Simulation summary

r2SCAN gives CsCaIrH6 in F-43m a mean atomic volume of 14 Å3/atom.
r2SCAN predicts that Zn2SnTe2Se2 in No. 3 (at 6 GPa) has a mean atomic volume of 26 Å3/atom.
r2SCAN predicts that Al2P in No. 12 has a mean atomic volume of 17 Å3/atom.
Experimentally, unstrained NiSi2 (Fm-3m) has a volume of 13.17 Å³/atom (diffraction). LDA predicts that fluorite-type NiSi2 (+2% (001) biaxial strain) has a mean atomic volume of 13 Å3/atom.
r²SCAN+SOC predicts that Sb3Se2 in No. 166 (-1.2% (0001) biaxial strain) has a mean atomic volume of 28 Å3/atom.
HSE06 gives Ag6S2Se in I4/mmm a mean atomic volume of 21 Å3/atom.
As measured, RhSn2 (I4/mcm) has a volume of 19.25 Å³/atom (diffraction). r²SCAN+rVV10 gives RhSn2 in Fm-3m a mean atomic volume of 21 Å3/atom.
r2SCAN gives Rb2ZnGeTe4 in No. 121 a mean atomic volume of 35 Å3/atom.
rVV10 predicts that Hf3S2Se3Te in No. 156 (-1.6% (0001) biaxial strain) has a mean atomic volume of 25 Å3/atom.
AM05 gives MgZnHg2O4 in No. 2 a mean atomic volume of 13 Å3/atom.
MACE-MPA-0 (machine-learned potential) gives PdNi2Ge4 in No. 166 a mean atomic volume of 16 Å3/atom.
PET-OMAD-S (machine-learned potential) gives ZrSi2C3 in Pmm2 a mean atomic volume of 12 Å3/atom.